DFT results

| formula | space group | theory | computed band gap [eV] | observed |
|---|---|---|---|---|
| rhombohedral NaNbO2 | R3m | HSE06 | 2.26 | - |
| rhombohedral ScHBr | R-3m | r2SCAN+rVV10 | 0.00 | - |
| orthorhombic Sr4Zr3(CN2)10 | P2221 | HSE06 | 3.81 | - |
| rhombohedral Tl3CS3Cl | R3m | HSE06 | 1.17 | - |
| Na4SrP2 | R-3m | HSE06 | 1.55 | - |
| KBiHgSe3 | Cmcm | HSE06 | 1.64 | - |
| triclinic Hg2Si2O5 | P1 | HSE06 | 4.53 | - |
| orthorhombic RbNaZnTe2 | Cmc21 | HSE06 | 2.45 | - |
| tetragonal Li2CaSnS4 | I-42m | HSE06 | 3.51 | - |
| tetragonal Cs2PdI6 | I4/mmm | HSE06 | 1.03 | - |
| Li2Br3O2(ClO2) | P1 | HSE06 | 2.88 | - |
| trigonal Mo2TeO8 | P-3m1 | HSE06 | 3.45 | - |
| griceite (LiF) | - | HSE06 | 11.67 | band gap = 13.7 eV (rock salt, mostly low-temperature values) |
| orthorhombic Y2NbO4N | Pnma | HSE06 | 3.90 | - |
| triclinic Cs4Cu2PdS6 | P-1 | r²SCAN | 1.19 | - |
| tetragonal ScCuGe | P4/nmm | r²SCAN | 0.00 | - |
| tetragonal Cu2TlIn6Bi | P4mm | r²SCAN | 0.00 | - |
| monoclinic LiAuSe2 | C2/c | HSE06 | 0.00 | - |
| AsOI | P21 | HSE06 | 1.92 | - |
| monoclinic Pb5SiO4(PO4)2 | P21/m | HSE06 | 4.31 | - |
| orthorhombic Sr2LaH7 | Immm | HSE06 | 1.63 | - |
| tetragonal Al2GeI2 | I-4m2 | HSE06 | 2.08 | - |
| KTlBi2S4 | Imma | HSE06 | 0.59 | - |
| tetragonal Sr5Au2O8 | I4/mmm | HSE06 | 2.98 | - |
| tetragonal SrCu4Sn2 | I4/mcm | r²SCAN | 0.00 | - |
| Mg3SbN | Pm-3m | HSE06 | 1.43 | Mg3SbN (Pm-3m): smallest direct gap = 1.3 eV (film, 295 K, optical absorption onset) |
| tetragonal SrLaPd2H4 | P4/mmm | r²SCAN | 0.00 | - |
| tetragonal KCuF2 | I-42m | r²SCAN | 1.71 | - |
| rhombohedral Bi2Se3 | R-3c | r²SCAN | 0.91 | Bi2Se3 (tetradymite type, R-3m): band gap = 0.28 eV |
| monoclinic HfZrO4 | Pm | GW (G0W0@r2SCAN) | 5.60 | - |
| tetragonal HgInAlTe4 | I-4 | HSE06 | 1.50 | - |
| N2BrCl | Pmma | r2SCAN+D4 | 2.02 | - |